[HSE12s] Cu3Al (space group R-3m, no. 166) (remark: doubtful): electronic density of states near the Fermi level (within about 0.2 eV) = 0.174 states/eV per atom, average Fermi velocity = 11.23 10⁵ m/s
[PBEsol] TiHfNbIr (space group F-43m, no. 216): electronic density of states near the Fermi level (within about 0.2 eV) = 1.075 states/eV per atom, average Fermi velocity = 3.806 10⁵ m/s, shear modulus (VRH average) = 67.03 GPa, VRH Young's modulus = 180.1 GPa, single-crystal elastic constant C11 = 290.8 GPa, single-crystal elastic constant C12 = 142.7 GPa
[r2SCAN] PbGe3 (space group R-3m), on the lattice of SnGe3: electronic density of states near the Fermi level (within about 0.2 eV) = 0.089 states/eV per atom
[SCAN] In4N2PAs (space group Pm, no. 6): electronic density of states near the Fermi level (within about 0.2 eV) = 0.136 states/eV per atom
[PBEsol+SOC] TaNb2V2Mo (space group Cmmm): electronic density of states near the Fermi level (within about 0.2 eV) = 1.360 states/eV per atom
[optPBE-vdW] WTiSi2 (space group P21/m): electronic density of states near the Fermi level (within about 0.2 eV) = 0.546 states/eV per atom
[rSCAN] WSi3C4 (space group Amm2, no. 38), -4.5% biaxial strain in the (001) plane: electronic density of states near the Fermi level (within about 0.2 eV) = 0.176 states/eV per atom
[WC] Nb3VZn2C2 (space group P3m1, no. 156): electronic density of states near the Fermi level (within about 0.2 eV) = 0.469 states/eV per atom
[WC] Ta4W3Al (space group Pmmm, no. 47): electronic density of states near the Fermi level (within about 0.2 eV) = 0.537 states/eV per atom
[HSE06] La2B3C (space group Imm2, no. 44): electronic density of states near the Fermi level (within about 0.2 eV) = 0.220 states/eV per atom
[PBEsol] bcc Mo, +1.6% biaxial strain in the (110) plane, other dimensions held: electronic density of states near the Fermi level (within about 0.2 eV) = 0.636 states/eV per atom, average Fermi velocity = 7.688 10⁵ m/s, Drude plasma energy ħω_p averaged over directions = 8.498 eV, ρ × λ (directional average) = 6.133 10⁻¹⁶ Ω m², strain energy per atom = 15.37 meV atom⁻¹, mean biaxial stress (tension positive) = 9.491 GPa [expt.: Mo (Im-3m): product of resistivity and mean free path 7.7 10⁻¹⁶ Ω m² (film, 295 K, by Fuchs' model, Fuchs-Sondheimer fit of resistivity against thickness); unstrained Mo (Im-3m): plasma energy 7.2 eV (295 K, Drude fit)]
[PBEsol] Sc2HfNbGe2 (space group P-4m2): electronic density of states near the Fermi level (within about 0.2 eV) = 0.827 states/eV per atom